Calculations on Zr6PtGa2 (P-62m) with r2SCAN+rVV10 (remark: doubtful: it includes the strain energy of another functional's geometry) yield a heat of formation of -0.62 eV atom⁻¹.
With HSE06@PBE, we obtain for WSeS (tungsten sulfoselenide) (P-3m1) a computed energy gap of 1.30 eV. When WSeS (P3m1) is measured, the optical gap is 1.9 eV (film, 1 layer, 0 K, photoluminescence).
Calculations on MgLa2Ni2 (P4/mbm) with PET-OMAD-S (machine-learned potential) yield an average volume per atom of 21.6 Å3/atom.
Calculations on MgCu (P4mm) with PBE+D3 yield a heat of formation of -0.04 eV atom⁻¹.
Calculations on ordered Sc0.75Al0.25N (Pmmm) (-0.75% isotropic strain within the (100) plane) with r2SCAN meta-GGA (remark: without LO-TO splitting) yield a highest optical phonon frequency at Γ of 705 cm-1.
With MACE-MPA-0 (machine-learned potential), we obtain for TaAu7 (Im-3m) a lowest optical phonon frequency at Γ (imaginary shown as negative) of -61.01 cm-1.
Calculations on rock-salt BaTe (Fm-3m) with PW91+SOC yield a computed energy gap of 1.39 eV.
Calculations on ZrGeO4 (zirconium germanate) (Cmmm) with r2SCAN meta-GGA yield a computed energy gap of 1.95 eV.